Simulation summary

ordered Sn0.5Ge0.5Te (#123) | PET-OMat-S (machine-learned potential) | average volume per atom 30.1 A^3/atom
Ba2H6CoO6 (#14) | PBE | average volume per atom 11.0 A^3/atom; vs expt.: volume = 10.73 Å³/atom (298 K, diffraction)
Sr2VNbO6 (#123), biaxially strained by -1.5% in the (001) plane | PBE | average volume per atom 12.4 A^3/atom
ordered Sn0.25Ge0.25Si0.5O2 (#1), [001] axis strained uniaxially by +1.5% | PET-OMAD-S (machine-learned potential) | average volume per atom 18.0 A^3/atom
Pd2NiCd (#25), ferromagnetic configuration | LDA | average volume per atom 14.1 A^3/atom
monoclinic HfO2, [100] axis strained uniaxially by +1.5% | SevenNet-l3i5 (machine-learned potential) | average volume per atom 11.8 A^3/atom; vs expt.: unstrained HfO2 (P21/c): volume = 11.53 Å³/atom (diffraction)
HfNb2N3 (P4/mmm), at 4.5 GPa | PBEsol | average volume per atom 10.6 A^3/atom
cubic GeSe, pressure: 3 GPa | PW91 | average volume per atom 21.7 A^3/atom; vs expt.: GeSe (Pnma) at ambient pressure: volume = 22.57 Å³/atom (diffraction)
AuPb4 (#227) | MS2 | average volume per atom 31.3 A^3/atom
PdPTe (Cm), +1% uniaxial strain along [100] | MACE-MPA-0 (machine-learned potential) (remark: doubtful: it relaxed to a cell whose proportions differ from the given one's by over 8%) | average volume per atom 20.0 A^3/atom
SrPd2As2 (I4/mmm), +3% biaxial strain in the (001) plane | PET-OMat-S (machine-learned potential) | average volume per atom 20.9 A^3/atom
Cu2NiSn (#59) | PBEsol | average volume per atom 13.3 A^3/atom; vs expt.: Cu2NiSn (Fm-3m): volume = 13.26 Å³/atom (diffraction)